## C9H5N [P-1]
SCC-DFTB+LJ (tight binding) results
calculated energy band gap: 3.73 eV

## In4GaScAs6 [Pmm2]
HSE06 results
calculated energy band gap: 1.02 eV

## Rh8Cu [I4/mmm]
HSE12 results
calculated energy band gap: 0.00 eV

## CoCu5Al4 [P3m1]
HISS results
calculated energy band gap: 0.00 eV

## IrPTe [Pmn21]
HSE06 results
calculated energy band gap: 0.95 eV

## Au4Ni [I4/mmm], same cell size and shape as Pd4Ni
HSE06 results
calculated energy band gap: 0.00 eV

## CrRu2MgZn [Pmmn], (100)-plane biaxial strain: +1.5%
HSEsol results
calculated energy band gap: 0.00 eV

## Li7Ag2 [P-31m]
HSE06 results
calculated energy band gap: 0.00 eV

## BaHfPd2Sb2 [P-3m1]
HSE06 results
calculated energy band gap: 0.00 eV

## Ge [P43212]
vdW-DF-cx results
calculated energy band gap: 0.28 eV

## Ta3B2 [P4/mbm], (110)-plane biaxial strain: -3%
PBEsol results
calculated energy band gap: 0.00 eV

## ordered Sc0.2Al0.8N [Immm], (001)-plane biaxial strain: -1.2%
PBEsol results
calculated energy band gap: 1.57 eV
observed: Sc0.2Al0.8N (wurtzite, P63mc): band gap = 5.4 eV (film, optical absorption)